Simulation summary

At the DFT (PBE) level, LiInS2 in P3m1 (remark: doubtful) shows a cell length c of 19.72 Å.
According to r2SCAN meta-GGA, hexagonal BeZrSi in P6₃/mmc ((10-10) in-plane biaxial strain of +1.5%) has a cell length c of 7.358 Å, a crystal density of 4.776 g cm⁻³, an avg. NN distance r_NN of 2.372 Å, a shortest center-to-vertex distance in the Zr coordination polyhedron of 2.809 Å, a longest Zr–neighbour distance in the first coordination sphere of 2.852 Å and an out-of-plane strain ε_⊥ for the (10-10) orientation of -0.662 %. When unstrained BeZrSi (filled NiAs type, P63/mmc) is measured, a = 3.71, c = 7.19 Å (X-ray diffraction) and the density is 4.95 g/cm³ (X-ray diffraction).
At the PBE+D3(BJ) level, trigonal ordered AlSe₀.₆₂₅S₀.₃₇₅ in P3m1 (remark: doubtful) shows a cell length c of 32.10 Å.
According to DFT (PBE), trigonal Tl₂MgC₂ in P-3m1 (remark: doubtful) has a cell length c of 7.403 Å and a ⟨d_NN⟩ (Tl site, 4-fold coordination) of 2.561 Å.
At the DFT (PBE) level, hexagonal MoP ((10-10) in-plane biaxial strain of -2%) shows a cell length c of 3.131 Å, a crystal density of 7.422 g cm⁻³, an avg. NN distance r_NN of 2.433 Å, a shortest center-to-vertex distance in the Mo coordination polyhedron of 2.433 Å, a longest Mo–neighbour distance in the first coordination sphere of 2.448 Å and an out-of-plane strain ε_⊥ for the (10-10) orientation of 1.714 %. Measurements on unstrained MoP (P-6m2) find a density of 7.34 g/cm³. Measurements on unstrained MoP (WC type, P-6m2) find a = 3.23, c = 3.2 Å.
According to DFT (PBE), TaWCo6 in P-6m2 (-2% biaxial strain in the (10-10) plane) has a cell length c of 4.042 Å, a crystal density of 13.00 g cm⁻³, an avg. NN distance r_NN of 2.454 Å, a shortest center-to-vertex distance in the Ta coordination polyhedron of 2.517 Å, a longest Ta–neighbour distance in the first coordination sphere of 2.589 Å and an out-of-plane strain ε_⊥ for the (10-10) orientation of 1.479 %.
At the DFT (PBE) level, rhombohedral InCuSe₂ in R3m ((10-10) in-plane biaxial strain of -0.75%) shows a cell length c of 20.25 Å, a crystal density of 5.535 g cm⁻³, an avg. NN distance r_NN of 2.494 Å, a shortest center-to-vertex distance in the Cu coordination polyhedron of 2.431 Å, a longest Cu–neighbour distance in the first coordination sphere of 2.551 Å and an out-of-plane strain ε_⊥ for the (10-10) orientation of 0.673 %. Experiment gives unstrained InCuSe2 (chalcopyrite, I-42d) a density of 5.77 g/cm³.
At the DFT (PBEsol) level, β-quartz GeO₂ (pressure: 12 GPa) (remark: doubtful) shows a cell length c of 6.168 Å, an avg. NN distance r_NN of 1.711 Å, a shortest center-to-vertex distance in the O coordination polyhedron of 1.711 Å and a longest O–neighbour distance in the first coordination sphere of 1.711 Å.
At the PBE+D3(BJ) level, rhombohedral BiSb₃Te₆ in R3m ((0001) in-plane biaxial strain of -0.75%) shows a cell length c of 60.44 Å, a crystal density of 7.000 g cm⁻³, an avg. NN distance r_NN of 3.042 Å, a shortest center-to-vertex distance in the Bi coordination polyhedron of 3.053 Å, a longest Bi–neighbour distance in the first coordination sphere of 3.225 Å and an out-of-plane strain ε_⊥ for the (0001) orientation of 0.842 %.
At the DFT (PBEsol) level, defect chalcopyrite CdAl2S4 in I-4 (-1% biaxial strain in the (110) plane) shows a cell length c of 10.06 Å, a crystal density of 3.205 g cm⁻³, an avg. NN distance r_NN of 2.296 Å, a shortest center-to-vertex distance in the Al coordination polyhedron of 2.260 Å, a longest Al–neighbour distance in the first coordination sphere of 2.267 Å and an out-of-plane strain ε_⊥ for the (110) orientation of 0.684 %. In the lab, unstrained CdAl2S4 (defect chalcopyrite, I-4) shows a density of 3.04 g/cm³ (298 K). In the lab, unstrained CdAl2S4 (tetragonal, I-4) shows c = 10.32 Å.
According to r2SCAN meta-GGA, LiBiTiSnO6 in R3 (+1.5% uniaxial strain along [11-20]) has a cell length c of 27.71 Å, a crystal density of 6.576 g cm⁻³, an avg. NN distance r_NN of 1.992 Å, a shortest center-to-vertex distance in the Li coordination polyhedron of 2.078 Å, a longest Li–neighbour distance in the first coordination sphere of 2.709 Å and a strain averaged over the two transverse directions of -0.188 %.
At the DFT (PBE) level, hexagonal ordered Ta₀.₅Nb₀.₅C in P-6m2 ((10-10) in-plane biaxial strain of +1.2%) shows a cell length c of 10.85 Å, a crystal density of 10.60 g cm⁻³, an avg. NN distance r_NN of 2.229 Å, a shortest center-to-vertex distance in the Ta coordination polyhedron of 2.193 Å, a longest Ta–neighbour distance in the first coordination sphere of 2.336 Å and an out-of-plane strain ε_⊥ for the (10-10) orientation of -0.717 %.
According to r2SCAN meta-GGA, YSc5In2N8 in R3m (+1.5% uniaxial strain along [11-20]) has a cell length c of 62.96 Å, a crystal density of 5.579 g cm⁻³, an avg. NN distance r_NN of 2.268 Å, a shortest center-to-vertex distance in the Y coordination polyhedron of 2.347 Å, a longest Y–neighbour distance in the first coordination sphere of 2.384 Å and a strain averaged over the two transverse directions of -0.312 %.
According to r2SCAN meta-GGA, hexagonal SiO₂ in P6₂22 ((10-10) in-plane biaxial strain of +2%) has a cell length c of 5.655 Å, a crystal density of 2.388 g cm⁻³, an avg. NN distance r_NN of 1.616 Å, a shortest center-to-vertex distance in the Si coordination polyhedron of 1.614 Å, a longest Si–neighbour distance in the first coordination sphere of 1.622 Å and an out-of-plane strain ε_⊥ for the (10-10) orientation of -2.074 %. As measured, unstrained SiO2 (β-quartz, P6222) has a = 5.01, c = 5.446 Å and a density of 2.533 g/cm³.
According to r2SCAN meta-GGA, hcp Ag in P6₃/mmc (remark: doubtful: the k-mesh, or the interpolation on it, may be too coarse) has a cell length c of 4.734 Å, an avg. NN distance r_NN of 2.903 Å, a shortest center-to-vertex distance in the Ag coordination polyhedron of 2.903 Å and a longest Ag–neighbour distance in the first coordination sphere of 2.911 Å. Experiment gives it a = 2.93, c = 4.79 Å (diffraction).
According to DFT (PBE), rhombohedral VTiO₃ in R-3 ((11-20) in-plane biaxial strain of -1%) has a cell length c of 13.92 Å, a crystal density of 4.752 g cm⁻³, an avg. NN distance r_NN of 1.956 Å, a shortest center-to-vertex distance in the V coordination polyhedron of 2.047 Å, a longest V–neighbour distance in the first coordination sphere of 2.060 Å and an out-of-plane strain ε_⊥ for the (11-20) orientation of 1.030 %.
According to DFT (PBE), tetragonal Cu₂MgSe₂ in P-4m2 (+0.5% uniaxial strain parallel to [100]) has a cell length c of 5.343 Å, a crystal density of 5.065 g cm⁻³, an avg. NN distance r_NN of 2.546 Å, a shortest center-to-vertex distance in the Se coordination polyhedron of 2.514 Å, a longest Se–neighbour distance in the first coordination sphere of 2.606 Å and a strain averaged over the two transverse directions of -0.178 %.
At the DFT (PBEsol) level, NaBa3N in P63/mmc (-1% biaxial strain in the (10-10) plane) shows a cell length c of 6.789 Å, a crystal density of 3.639 g cm⁻³, an avg. NN distance r_NN of 2.985 Å, a shortest center-to-vertex distance in the Ba coordination polyhedron of 2.691 Å, a longest Ba–neighbour distance in the first coordination sphere of 2.697 Å and an out-of-plane strain ε_⊥ for the (10-10) orientation of 0.794 %. When unstrained NaBa3N (P63/mmc) is measured, c = 6.982 Å.
At the DFT (PBEsol) level, 2H-GaAs ((10-10) in-plane biaxial strain of -2%) shows a cell length c of 6.443 Å, a crystal density of 5.458 g cm⁻³, an avg. NN distance r_NN of 2.423 Å, a shortest center-to-vertex distance in the Ga coordination polyhedron of 2.423 Å, a longest Ga–neighbour distance in the first coordination sphere of 2.440 Å and an out-of-plane strain ε_⊥ for the (10-10) orientation of 1.188 %. As measured, unstrained GaAs (P63mc) has a = 3.989, c = 6.564 Å (powder). As measured, unstrained GaAs (cubic, F-43m) has a density of 5.32 g/cm³ (298 K).
According to r2SCAN+rVV10, hexagonal BSb in P6₃/mmc (remark: doubtful: two programs disagree under rev-vdW-DF2) has a cell length c of 7.823 Å.
At the DFT (PBEsol) level, tetragonal TiNbHf₂O₈ in P-42m ((001) in-plane biaxial strain of +1.5%) (remark: doubtful: the cells may be in different spin or electronic states, so their differences needn't come from the stated change) shows a cell length c of 4.901 Å, a crystal density of 8.125 g cm⁻³, an avg. NN distance r_NN of 1.960 Å, a shortest center-to-vertex distance in the Ti coordination polyhedron of 1.875 Å, a longest Ti–neighbour distance in the first coordination sphere of 1.875 Å and an out-of-plane strain ε_⊥ for the (001) orientation of -1.234 %.
At the DFT (PBEsol) level, rhombohedral Al₂InScO₆ in R3 ((10-10) in-plane biaxial strain of -1%) shows a cell length c of 13.12 Å, a crystal density of 5.215 g cm⁻³, an avg. NN distance r_NN of 1.916 Å, a shortest center-to-vertex distance in the O coordination polyhedron of 1.867 Å, a longest O–neighbour distance in the first coordination sphere of 2.300 Å and an out-of-plane strain ε_⊥ for the (10-10) orientation of 0.727 %.
At the PBE+D3(BJ) level, ZrMoS4 in P-6m2 (+1.5% uniaxial strain along [11-20]) shows a cell length c of 12.00 Å, a crystal density of 4.489 g cm⁻³, an avg. NN distance r_NN of 2.482 Å, a shortest center-to-vertex distance in the Zr coordination polyhedron of 2.527 Å, a longest Zr–neighbour distance in the first coordination sphere of 2.529 Å and a strain averaged over the two transverse directions of -0.389 %.
According to DFT (PBE), tetragonal Ta₂CN in P4/nmm ((100) in-plane biaxial strain of +2%) has a cell length c of 9.122 Å, a crystal density of 14.23 g cm⁻³, an avg. NN distance r_NN of 2.216 Å, a shortest center-to-vertex distance in the C coordination polyhedron of 2.203 Å, a longest C–neighbour distance in the first coordination sphere of 2.233 Å and an out-of-plane strain ε_⊥ for the (100) orientation of -1.419 %.
At the DFT (PBEsol) level, tetragonal ordered W₀.₇₅Mo₀.₂₅O₃ in I4mm ((100) in-plane biaxial strain of -1.5%) shows a cell length c of 7.758 Å, a crystal density of 6.429 g cm⁻³, an avg. NN distance r_NN of 1.820 Å, a shortest center-to-vertex distance in the Mo coordination polyhedron of 1.734 Å, a longest Mo–neighbour distance in the first coordination sphere of 1.899 Å and an out-of-plane strain ε_⊥ for the (100) orientation of 0.234 %.
At the PBE+D3(BJ) level, In2SeS in P-6m2 (-1.5% uniaxial strain along [11-20]) shows a cell length c of 16.54 Å, a crystal density of 5.104 g cm⁻³, an avg. NN distance r_NN of 2.591 Å, a shortest center-to-vertex distance in the S coordination polyhedron of 2.545 Å, a longest S–neighbour distance in the first coordination sphere of 2.553 Å and a strain averaged over the two transverse directions of 0.391 %.
According to DFT (PBE), hexagonal HgLiSi₁₂ in P6/mmm (remark: doubtful) has a cell length c of 10.67 Å.
According to DFT (PBEsol), tetragonal PbTiO3 in P4mm (remark: doubtful) has a cell length c of 4.191 Å. When PbTiO3 (P4mm) is measured, a = 3.896, c = 4.144 Å (tetragonal perovskite, 298 K).
According to DFT (PBEsol), Ga5AsSb4 in R3m (+1% biaxial strain in the (10-10) plane) has a cell length c of 52.68 Å, a crystal density of 5.449 g cm⁻³, an avg. NN distance r_NN of 2.591 Å, a shortest center-to-vertex distance in the As coordination polyhedron of 2.471 Å, a longest As–neighbour distance in the first coordination sphere of 2.577 Å and an out-of-plane strain ε_⊥ for the (10-10) orientation of -0.638 %.
At the DFT (PBE) level, tetragonal Pb₂TiBeSr in P4/nmm (remark: doubtful) shows a cell length c of 11.60 Å and a shortest center-to-vertex distance in the Pb coordination polyhedron of 2.572 Å.
At the DFT (PBE) level, tetragonal Zn₂AuNi₂Ti in P4mm ((100) in-plane biaxial strain of -0.8%) shows a cell length c of 9.454 Å, a crystal density of 9.856 g cm⁻³, an avg. NN distance r_NN of 2.568 Å, a shortest center-to-vertex distance in the Ti coordination polyhedron of 2.568 Å, a longest Ti–neighbour distance in the first coordination sphere of 2.996 Å and an out-of-plane strain ε_⊥ for the (100) orientation of 1.344 %.
According to r2SCAN meta-GGA, tetragonal V₆Na₃N₁₁ in P4bm (-3% uniaxial strain parallel to [100]) has a cell length c of 5.133 Å, a crystal density of 3.196 g cm⁻³, an avg. NN distance r_NN of 1.894 Å, a shortest center-to-vertex distance in the N coordination polyhedron of 1.753 Å, a longest N–neighbour distance in the first coordination sphere of 1.864 Å and a strain averaged over the two transverse directions of 0.953 %.